{"formula": "AuCuSn2", "sg": "R-3, no. 148", "xc": "LDA", "volume [Å³/atom]": 19.9}
{"formula": "Nb2RuCu", "sg": "P4/mmm, no. 123", "case": "-1% uniaxial strain along [001]", "xc": "PET-OMat-S (machine-learned potential)", "volume [Å³/atom]": 15.7}
{"formula": "LiCH3O3", "sg": "Pna21", "case": "-1.5% biaxial strain in the (001) plane", "xc": "r2SCAN+rVV10", "volume [Å³/atom]": 9.0}
{"formula": "ordered Sn0.75Si0.25", "sg": "P3m1, no. 156", "xc": "TPSS", "remark": "doubtful", "volume [Å³/atom]": 31.8}
{"formula": "TaNbTiN3", "sg": "P-6m2, no. 187", "case": "+2% uniaxial strain along [11-20]", "xc": "PET-OMat-S (machine-learned potential)", "volume [Å³/atom]": 10.5}
{"formula": "Gd2O3", "sg": "P-4m2", "xc": "rigid-ion Morse (force field)", "volume [Å³/atom]": 17.7, "experiment": "Gd2O3 (Ia-3): volume 15.70 Å³/atom (diffraction)"}
{"formula": "BaPbZr2O6", "sg": "Pmm2, no. 25", "case": "+3% biaxial strain in the (001) plane", "xc": "LDA", "volume [Å³/atom]": 14.8}
{"formula": "ordered Ba0.5Ca0.5Cu2O2", "sg": "I-4m2, no. 119", "xc": "rigid-ion Morse (force field)", "remark": "doubtful: it relaxed to a cell whose proportions differ from the given one's by over 8%", "volume [Å³/atom]": 13.8}
{"formula": "Ti3Ta2Nb3C4", "sg": "P3m1", "case": "+2.4% biaxial strain in the (0001) plane", "xc": "PBEsol", "volume [Å³/atom]": 13.8}
{"formula": "Li3Ni2SbO6", "sg": "C2/m, no. 12", "xc": "LDA", "volume [Å³/atom]": 8.9, "experiment": "volume 9.40 Å³/atom (298 K, diffraction)"}
{"formula": "hexagonal LaCl3", "sg": "P63/m", "xc": "PBE", "volume [Å³/atom]": 27.4}
{"formula": "ordered SnS1.75Te0.25", "sg": "R3m, no. 160", "case": "-1% biaxial strain in the (0001) plane", "xc": "PBEsol", "volume [Å³/atom]": 23.9}
{"formula": "TiVO3", "sg": "R3c, no. 161", "case": "-2% biaxial strain in the (10-10) plane", "xc": "r2SCAN", "volume [Å³/atom]": 10.1}
{"formula": "AuCu3Sn4", "sg": "Pmma, no. 51", "xc": "vdW-DF-cx", "volume [Å³/atom]": 20.0}
{"formula": "ScCdInO4", "sg": "R3m", "xc": "LDA", "volume [Å³/atom]": 13.2}
{"formula": "TiNb6N7", "sg": "R-3m", "xc": "PET-OMat-S (machine-learned potential)", "volume [Å³/atom]": 10.8}
{"formula": "Ge2SiC", "sg": "P-4m2, no. 115", "case": "-2% biaxial strain in the (001) plane", "xc": "GFN1-xTB (tight binding)", "volume [Å³/atom]": 17.6}
{"formula": "AuCuIn", "sg": "Cmcm, no. 63", "case": "+1% biaxial strain in the (001) plane", "xc": "PET-MAD-S 1.6 (machine-learned potential)", "volume [Å³/atom]": 17.3}
{"formula": "HfCoVSi2", "sg": "I-4m2", "xc": "PBE", "volume [Å³/atom]": 14.7}
{"formula": "EuCo2Si2", "sg": "I4/mmm", "case": "-1% biaxial strain in the (001) plane", "xc": "MACE-MPA-0 (machine-learned potential)", "volume [Å³/atom]": 15.5}
{"formula": "NbMoN2", "sg": "P-6m2", "case": "at 2.5 GPa", "xc": "MACE-MPA-0 (machine-learned potential)", "volume [Å³/atom]": 10.4}
{"formula": "ordered Ba0.5Ca0.5GaBi", "sg": "P2/m, no. 10", "case": "+2.4% uniaxial strain along [100]", "xc": "PET-MAD-S 1.6 (machine-learned potential)", "volume [Å³/atom]": 31.9}
{"formula": "β′-ZnAg", "xc": "PBEsol", "volume [Å³/atom]": 15.1, "experiment": "volume 15.72 Å³/atom (diffraction)"}
{"formula": "Sb4As3I3", "sg": "Cm, no. 8", "case": "+3% uniaxial strain along [001]", "xc": "PBE+D3(BJ)", "volume [Å³/atom]": 30.4}
{"formula": "ZrTaTe4", "sg": "P-3m1", "case": "+1.5% uniaxial strain along [11-20]", "xc": "LDA", "volume [Å³/atom]": 26.1}
{"formula": "TaVSe5", "sg": "Pm, no. 6", "xc": "PET-OMAD-S+D3(BJ) (machine-learned potential)", "volume [Å³/atom]": 24.4}
{"formula": "Pb2SrIrO6", "sg": "Fm-3m, no. 225", "case": "at 9 GPa", "xc": "CHGNet 0.3.0 (machine-learned potential)", "volume [Å³/atom]": 14.6}
{"formula": "ordered NiAs0.5Sb0.5", "sg": "P-6m2, no. 187", "xc": "optB88-vdW", "remark": "doubtful: the cell isn't fully relaxed", "volume [Å³/atom]": 16.6}
{"formula": "Fe2Ga3Al3", "sg": "P2/m", "xc": "PET-OMat-S (machine-learned potential)", "volume [Å³/atom]": 15.9}
{"formula": "TiMoCo4", "sg": "P-6m2", "xc": "PBE", "volume [Å³/atom]": 12.2}
{"formula": "InGa2Al3N6", "sg": "Cm, no. 8", "case": "-1.5% uniaxial strain along [100]", "xc": "PBEsol", "volume [Å³/atom]": 11.4}
{"formula": "2H-SnS2", "sg": "P-3m1", "case": "-2.4% biaxial strain in the (0001) plane", "xc": "LDA", "volume [Å³/atom]": 20.9}